When ZrSe2I2 in C2/m (+2% biaxial strain in the (001) plane) is calculated with DD-r2SCANH, the computed smallest direct gap is 2.425 eV.

We ran HSE06 on IrLaH6 in R-3m and found that its computed smallest direct gap is 4.053 eV.

We ran r2SCAN50 on AlLuMgO4 in Imma and found that its computed smallest direct gap is 8.445 eV.

When cubic InP in F-43m is calculated with GW (G₀W₀@r2SCAN), the computed smallest direct gap is 1.343 eV. When it is measured, the band gap is 1.35 eV (300 K).

When PbTlTeI in R3m is calculated with r2SCAN, the computed smallest direct gap is 1.435 eV.

When ordered Ga0.25Al0.75P0.25As0.75 in Amm2 is calculated with HSE06, the computed smallest direct gap is 2.040 eV.

We ran HSE06 on TaCsAs2 in I-42d and found that its computed smallest direct gap is 0.576 eV.

When B1 NaF ((111) plane strained biaxially by -1.5%) is calculated with HSEsol, the computed smallest direct gap is 8.635 eV. As measured, unstrained NaF (Fm-3m) has a band gap of 11.5 eV.

We ran DD-r2SCANH on SnLiF3 in R3m and found that its computed smallest direct gap is 6.592 eV.

When Ba2La4SO7 in R3m (+1.5% biaxial strain in the (0001) plane) is calculated with r2SCAN, the computed smallest direct gap is 3.946 eV.

We ran BEEF-vdW on 4H-ZnS (+0.5% axial strain in the [0001] direction) and found that its computed smallest direct gap is 2.078 eV. In the lab, unstrained ZnS (4H, P63mc) shows a band gap of 3.85 eV.

We ran r2SCAN on ordered Si0.5Ge0.25Sn0.25 in Fmm2 (+0.5% axial strain in the [001] direction) (remark: doubtful: the gap is so narrow that the bands may be crossed or inverted) and found that its computed smallest direct gap is 0.388 eV.

When CdPbO3 in R-3 is calculated with PBE0, the computed smallest direct gap is 1.808 eV.

We ran HSE06 on GeSe in R-3m (under +1.2% shear between [1-100] and [11-20]) and found that its computed smallest direct gap is 0.389 eV. In experiments on unstrained GeSe (Pnma), the smallest direct gap is 1.15 eV (single crystal, room-temperature absorption).

When ordered Na0.5Li1.5BF5 in C2/m ((001) biaxial strain, ε∥ = +1%, ε⊥ = 0) is calculated with evGW0@r2SCAN, the computed smallest direct gap is 12.63 eV.

We ran DD-r2SCANH+SOC on WTe2 in R3m and found that its computed smallest direct gap is 1.094 eV.

We ran GW (G₀W₀@HSE06) on SiC in Imm2 (under 15 GPa) and found that its computed smallest direct gap is 2.614 eV. In experiments on SiC (3C, F-43m) at ambient pressure, the smallest direct gap is 5.8 eV (X5v-X1c critical point transition, assigned with band calculation, reflectivity).

We ran B1WC on HgCu2GeS2Se2 in Fmm2 and found that its computed smallest direct gap is 0.826 eV.

When AgLi3I4 in I-42m is calculated with WC, the computed smallest direct gap is 3.134 eV.

We ran r2SCAN50 on scheelite-type MoCaO4 in I41/a and found that its computed smallest direct gap is 8.160 eV. In experiments on it, the band gap is 3.87 eV (powder, optical band gap).

When ZrCaP2O8 in C2/m is calculated with HSE06, the computed smallest direct gap is 5.509 eV.

We ran PBE0 on ordered AlAs0.5Sb0.5 in P3m1 ((0001) plane strained biaxially by -0.5%) and found that its computed smallest direct gap is 1.605 eV.

When MgZnO2 in R3m (+1.2% biaxial strain in the (10-10) plane) is calculated with PBEsol+D3, the computed smallest direct gap is 1.545 eV. As measured, MgZnO2 (alloy, P63mc) has a band gap of 4.5 eV (film).

We ran HSE06 on CsKScBiTe4 in P2/m and found that its computed smallest direct gap is 2.084 eV.